Na2PtO3 (Fddd) / DFT-r2SCAN / gap slope with pressure 32.9 meV/GPa / computed gap slope with log volume -3.78 eV / computed least direct gap slope with log volume -4.06 eV / hydrostatic bulk modulus 115 GPa
MgCd3O4 (P-43m, no. 215) / DFT-r2SCAN / gap slope with pressure 4.7 meV/GPa / computed gap slope with log volume -0.53 eV / computed least direct gap slope with log volume -1.04 eV / hydrostatic bulk modulus 112 GPa
Sr2ZnRuO5 (Cmc21, no. 36) / DFT-r2SCAN / gap slope with pressure -8.4 meV/GPa / computed gap slope with log volume 0.77 eV / computed least direct gap slope with log volume 0.88 eV / log moment slope with log volume 0.41 / hydrostatic bulk modulus 91.1 GPa
CsMgPO4 (P21/c, no. 14) / DFT-r2SCAN / gap slope with pressure 152 meV/GPa / computed gap slope with log volume -5.93 eV / computed least direct gap slope with log volume -6.16 eV / hydrostatic bulk modulus 39.0 GPa
Ca2SnO4 (P42/ncm) / DFT-r2SCAN / gap slope with pressure 61.6 meV/GPa / computed gap slope with log volume -8.16 eV / computed least direct gap slope with log volume -7.01 eV / hydrostatic bulk modulus 132 GPa [expt.: Ca2SnO4 (orthorhombic Pb2PtO4-type, Pbam): bulk modulus 125 GPa (300 K, high-pressure synchrotron powder XRD)]
DyMnO3 (P63cm) / r2SCAN+U (remark: 4f levels left out; 4f moments left out) / gap slope with pressure 11.0 meV/GPa / computed gap slope with log volume -1.82 eV / computed least direct gap slope with log volume -1.82 eV / log moment slope with log volume 0.30 / hydrostatic bulk modulus 166 GPa [expt.: DyMnO3 (orthorhombic, Pnma): bulk modulus 192 GPa (synchrotron XRD)]
SrB12H12 (P31c) / DFT-r2SCAN / gap slope with pressure 82.0 meV/GPa / computed gap slope with log volume -1.78 eV / computed least direct gap slope with log volume -1.67 eV / hydrostatic bulk modulus 21.7 GPa
Na3WO4Cl (P4/nmm, no. 129) / DFT-r2SCAN / gap slope with pressure 33.7 meV/GPa / computed gap slope with log volume -1.34 eV / computed least direct gap slope with log volume -1.70 eV / hydrostatic bulk modulus 39.9 GPa